Simulation summary

According to transition-state theory on optB88-vdW//r2SCAN+rVV10, the reaction [C4H9S]* + Ru(EtCp)2 → EtCp* + [C4H9S]Ru(EtCp)* (Ru(EtCp)2 = bis(ethylcyclopentadienyl)ruthenium) at a full inhibitor layer of butanethiol (bound by BuSH + OH* → C4H9S* + H2O; 3.0 per nm²), less one molecule per cell, on hydroxylated monoclinic ZrO2(-111), with 4.5 bridging OH per nm² (1.33 nm² cell, gas at 10 Pa) (remark: not checked against measurements; from a constrained structure, not a true saddle; the product can fall back, so it assumes a further step that takes 1 s; the separated products may be too high; with estimated vibrations) has a lg(r_net / s⁻¹) per site, competing pathways excluded, T = 150 °C of -20.2, a lg(r_net / s⁻¹) per site, competing pathways excluded, T = 250 °C of -18.6 and a lg(r_net / s⁻¹) per site, competing pathways excluded, T = 350 °C of -18.0. At the DFT-r2SCAN level, two H sitting in one O vacancy of amorphous In-Ga-Zn oxide having In:Ga:Zn = 10:1:1 (remark: a learned potential made the glass; not checked against measurements) shows a reaction energy per H for filling the vacancy with H from H2(g), standard deviation over sites (q = 0 empty, q = 0 filled, EF at CBM) of 0.18 eV and a reaction energy per H for filling the vacancy with H from H2(g), standard deviation over sites (q = +2 empty, q = 0 filled, EF at CBM) of 0.38 eV. At the r2SCAN+rVV10//rev-vdW-DF2 level, Cp adsorbed on Rh(211) (remark: the same calculation in rev-vdW-DF2 missed its lab check; the slab's lower magnetic state isn't used) shows a formation energy relative to CH4(g) and H2(g) of 3.93 eV. According to r2SCAN+rVV10, the reaction O-H* + HfCp2Me2 → O-Hf(C5H5)Me2* + CpH (HfCp2Me2 = bis(cyclopentadienyl)dimethylhafnium) on TiN(111) with θ(O) = 1 at the next N sites and θ(H) = 1/3 on top of the O (0.93 nm² cell) (remark: this method missed its lab check on barriers; a lower path may exist; a structure isn't fully relaxed; crowded by its periodic images; the path was followed in a higher electronic state; the saddle may be that of another motion) has an activation barrier relative to the adsorbed state of 1.80 eV and an apparent barrier (transition state vs. separated reactants) of 0.78 eV. According to DFT-PBEsol, Gd-doped polar orthorhombic Hf0.5Zr0.5O2 (Pca2₁) with Gd on 6.25% of cation sites and charge-compensating vacancies on 1.56% of O sites ((111) film at 0% biaxial strain, one quasi-random Hf15Zr15Gd2O63 cell, single domain, axis 1 the long one and 3 along the polarization as counted from fluorite) (remark: not checked against measurements) has an e33 of -1.33 C m⁻², an e31 of -1.26 C m⁻², an e32 of -1.50 C m⁻², an e15 of -0.19 C m⁻² and an e24 of 0.71 C m⁻². At the r2SCAN with semicore states level, a Ga atom (bonded to 4 O at 1.81 to 1.89 Å) in amorphous In-Ga-Zn oxide (In:Ga:Zn = 1:2:1) (defect-free, quenched sample 1) (remark: such values missed their lab check; a learned potential made the glass) shows a gallium-71 quadrupolar coupling C_Q of 23.4 MHz. At the DFT-PBEsol level, the band of the scissor of NH2 bonded to two Hf (4 modes per cell) on aminated monoclinic HfO2(001), with 3.8 bridging NH2 and 3.8 bridging OH per nm² (1.1 nm² cell) (remark: such values missed their lab check in r2SCAN+rVV10) shows an ω_harm (intensity-weighted mean) of 1489 cm-1. According to r2SCAN+rVV10, (cyclopentadienyl)tris(dimethylamido)hafnium adsorbed on a full inhibitor layer of methanethiol (bound by MeSH → CH3S* + ½ H2; 6.3 per nm²) on pristine Ru(0001) (1.57 nm² cell) (remark: not checked against measurements) has an energy change on adsorption of the intact molecule (negative if bound) of -0.70 eV. According to rev-vdW-DF2, the reaction CHC* → CH* + C* on Mo/N-terminated β-Mo2N(001) (remark: the saddle has no imaginary mode on a rigid slab; a much lower path may exist) has a d(C–C) at the saddle point for the bond being cleaved of 2.00 Å, a net atomic Bader charges summed over the adsorbate in the transition state of -1.08 e and a zero-point vibrational energy correction to the forward reaction barrier of -0.02 eV. At the DFT-HSE06 level, H at an interstitial site near the interface between (0001)-oriented 4H-SiC and its Al2O3 overlayer (2.5 Å into the 4H-SiC from interface 1, the Si face, (0001), of 4H-SiC against Al2O3, bonded to 1 C + 1 Si at charge +1, bonded to 3 Si at charge -1) (remark: one site in one model; a metastable level; its depth differs with its charge; this method missed its lab check) shows an E(+1/0) − EV in terms of the 4H-SiC valence band edge of 2.78 eV, a +1/0 charge-transition level with respect to the 4H-SiC CBM, positive below it of 0.36 eV, a (+1/0) charge transition level above the a-Al2O3 VBM of 4.34 eV and a thermodynamic transition level (+1/0), energy below the conduction band minimum of amorphous Al2O3 of 1.10 eV. According to DFT-r2SCAN, Cl on the Si site at the coincidence interface between tetragonal MoSi2(110) and Ta-terminated TaN(0001) in the WC structure (one solute atom per 0.71 nm², matched at 4:9 surface cells, rotated by 0.1°, TaN strained by 2.8% and 2.5%) (remark: not checked against measurements; an idealized interface, with no sites tried inside the TaN; the host has moments that may be an artifact; the conductor would break within itself first) has a bulk-to-surface segregation energy (substitutional in MoSi2 to the TaN fracture face, negative when the surface is preferred) of -6.62 eV. According to DFT-PBEsol, In/Ta-codoped HfO2 in the antipolar Pbca phase, 12.5 cation% In and 12.5 cation% Ta (stress-free, one quasi-random Hf24In4Ta4O64 cell) (remark: not checked against measurements) has an energy relative to the polar orthorhombic Pca2_1 phase of -14.3 meV per formula unit. At the RPBE level, the Y vacancy on Al-terminated D019 Al3Y(10-11) (ideal cut, lowest-energy termination) (remark: not checked against measurements; its lowest form is Al vacancy plus Al on Y's site; this ideal face wouldn't be stable in equilibrium) shows a 300 °C effective formation energy referred to the bulk crystal at stoichiometry of 0.42 eV. According to DFT-PBEsol, NbOsTe4 in #31 (r2SCAN structure, axes a < b < c) (remark: without dispersion, so weakly bound layers or chains may lie too far apart) has an areal ballistic conductance for transport normal to the (001) plane of 0.0611 ×10¹⁵ S/m², an areal ballistic conductance for transport normal to the (100) plane of 0.201 ×10¹⁵ S/m², an areal ballistic conductance for transport normal to the (010) plane of 0.0872 ×10¹⁵ S/m², an areal ballistic conductance for transport normal to the (110) plane of 0.194 ×10¹⁵ S/m², an areal ballistic conductance for transport normal to the (101) plane of 0.194 ×10¹⁵ S/m² and an areal ballistic conductance for transport normal to the (011) plane of 0.0820 ×10¹⁵ S/m². According to LAK on r2SCAN geometries, β-Ga2O3:Al (C2/m) with [Al] = 3.2×10²¹ cm⁻³ (8.33% of the Ga sites) (periodic array of neutral dopants, site beside 6 O, at the undoped r2SCAN lattice, site symmetry m, no spin-orbit coupling) (remark: not checked against measurements; another form is close in energy, and other methods may prefer it) has a cell volume times rms matrix element of the dopant potential between conduction states separated by 0.87 Å⁻¹ and lying 1.74 eV from the band edge of 22 eV Å³. At the LAK on r2SCAN geometries level, a Ga atom (bonded to 4 O; 3.50 Å from the defect) at an O vacancy holding one H (charge +1; as H on metal; the missing O was bonded to 3 In and 1 Ga; nearest metals Ga at 2.0 Å, In at 2.3 Å, In at 2.4 Å, In at 2.5 Å and In at 2.9 Å) in amorphous 3:1:1 indium-gallium-zinc oxide (remark: such values missed their lab check; a learned potential made the glass) shows a gallium-71 quadrupolar coupling C_Q of 33.6 MHz. At the transition-state theory on ωB97M-V//r2SCAN+rVV10 with a CCSD(T) cluster correction level, the reaction O-H* + SiH4 → O-SiH3* + H2 (first ligand exchange) on α-cristobalite SiO2(101) with 4.9 single silanols per nm² (1.63 nm² cell) (remark: r2SCAN+rVV10 missed its lab check on barriers) shows a log10 r (r in s⁻¹ per free site), from the gas phase at 1 Torr and 100 °C of -18.7, a log10 r (r in s⁻¹ per free site), from the gas phase at 1 Torr and 200 °C of -14.2, a log10 r (r in s⁻¹ per free site), from the gas phase at 1 Torr and 300 °C of -11.3, a log10 r (r in s⁻¹ per free site), from the gas phase at 1 Torr and 400 °C of -9.3, a log₁₀ of the first-order rate constant for reaction from the adsorbed state, in s⁻¹, at 100 °C of -12.4 and a log₁₀ of the first-order rate constant for reaction from the adsorbed state, in s⁻¹, at 200 °C of -7.5. Experimentally, RhO2 (P42/mnm) has a formation enthalpy of -244.9 kJ/mol (powder, 298.15 K, solid-state EMF cell). At the optB88-vdW//rev-vdW-DF2 level, RhO2 in #136 (remark: not checked against measurements; open d shells are described poorly without a U) shows a heat of formation of -1.02 eV/atom. At the ωB97M-V/SMD//B3LYP-D4 level, the aqueous cleavage of the Si-N bond of Si(NHSiH3)2F-NHSiH3 (a cluster model of silicon nitride) by water (helped by NH4⁺) (3 further explicit waters, etchant at 1 mol/L, associative path) (remark: this method missed its lab check) shows a third transition-state electronic energy for 2 hydrogen transfers, referenced to infinitely separated reactants of 5.3 kJ/mol, a ΔE(INT4, adduct) vs. separated reactants of -64.3 kJ/mol, an electronic energy change from the separated reactants to the fifth intermediate (an adduct) of -64.5 kJ/mol, an electronic energy of TS4 (Si–N bond cleavage) relative to the separated reactants of -47.6 kJ/mol and an E_elec(PC) rel. to isolated reactants of -90.5 kJ/mol. According to rev-vdW-DF2, WCl_ads on tungsten (110) (remark: this method missed its lab check; some starts fell apart, so it may be short-lived) has a formation energy relative to W(s), HCl(g) and H2(g) of -0.66 eV. At the HSE06 at r2SCAN's lattice level, C substituting for O in monoclinic Ga2O3 (charge -1, at a 3-fold site of O, Cs symmetry, local vibrational mode: the highest of 2) (remark: its lab check passed, but had no case like this) shows a mode frequency (harmonic) of 902 cm-1. At the r2SCAN+rVV10 level, the TiC/o-Hf0.5Zr0.5O2/TiC stack in short circuit ((001)-oriented Pca2_1 film, Ti-terminated (111) electrodes) (8 cation planes thick, ordered alloy, rock-salt TiC strained to fit the film, abrupt single-domain model, polarization counted from cubic fluorite) (remark: the same calculation in HSE06 missed its lab check; the film became distorted at an interface) shows an n-type Schottky barrier with polarisation pointing away from the interface of 0.74 eV, an EC − EF at the interface that the polarisation points towards of 0.47 eV, a φBp at the interface where P points from the electrode into the film of 3.84 eV and a hole injection barrier at the electrode to which the polarization points of 4.11 eV. At the PBE0-D3(BJ) on r2SCAN+rVV10 geometries level, the reaction Si-N + H2 → Si-H + H-N of one molecule with one Si-N bond in amorphous Si3N4 (at one 1.66 Å bond picked for a low transition state and for a low product, with the attacked Si bonded to 4 N, and the leaving N to 2 Si at an angle of 113° to the bond) (remark: not checked against measurements; a learned potential made the glass) shows a ΔE(free molecule + empty glass → pre-reaction complex) of 1.40 eV. At the ωB97M-V/SMD//B3LYP-D4 level, the aqueous cleavage of the Hf-N bond of Hf(NH2)3-NHHf(NH2)3 (a cluster model of a nitrogen-rich nitride of Hf) by HF with H3O⁺ (3 further explicit waters, etchant at 1 mol/L, its parts already together, a path on which the metal first binds the new group) (remark: this method missed its lab check; the metal has fewer neighbors than in many solids, so may react far more easily than its film; the metal may hold too few waters; ωB97M-V's barriers on metals are below measured ones; forms with a further bridge, which can be much lower, were left out) shows a gas-phase electronic contribution to ΔG‡ at 25 °C of 95.9 kJ/mol, an implicit-solvent correction to the activation free energy at 25 °C of -37.3 kJ/mol, a vibrational zero-point term in the activation Gibbs energy at T = 25 °C of -8.9 kJ/mol, a thermal correction to ΔH‡ at 25 °C (ZPE not included) of 1.6 kJ/mol and a -TΔS term in the Gibbs free energy barrier at 25 °C of -7.2 kJ/mol.